We ran PBEsol on ordered CdS$_{0.5}$Te$_{0.5}$ [R3m] (at 1.5 gigapascals) and found that its volume is 28.5 Å³/atom.
When MnTiO3 [R3c] (+1.5% biaxial strain in the (0001) plane) is calculated with r2SCAN, the volume is 10.9 Å³/atom. Experimentally, unstrained MnTiO3 (R-3) has a volume of 10.89 Å³/atom (diffraction).
When Co2 Ni1 Pd1 [P$\bar{6}$m2] is calculated with EAM (force field), the volume is 12.2 Å³/atom.
When ordered Ge$_{1.5}$Si$_{1.5}$N$_4$ [P$\bar{6}$] (biaxial ε$_∥$ = +1.6%, (11$\bar{2}$0) plane) is calculated with PBE, the volume is 12.0 Å³/atom.
When Mo1 Pt1 [P$\bar{3}$m1] is calculated with PBEsol, the volume is 15.3 Å³/atom.
We ran SevenNet-0 (machine-learned potential) on ordered In$_{0.25}$Ga$_{0.75}$As [Amm2] and found that its volume is 25.2 Å³/atom.
When potassium hexachlorotungstate(IV) [Fm$\bar{3}$m] is calculated with revPBE+SOC, the volume is 31.5 Å³/atom.
When K2 Mo1 O6 Zr1 [P4/mmm] (at 2 gigapascals) is calculated with PBEsol, the volume is 13.0 Å³/atom.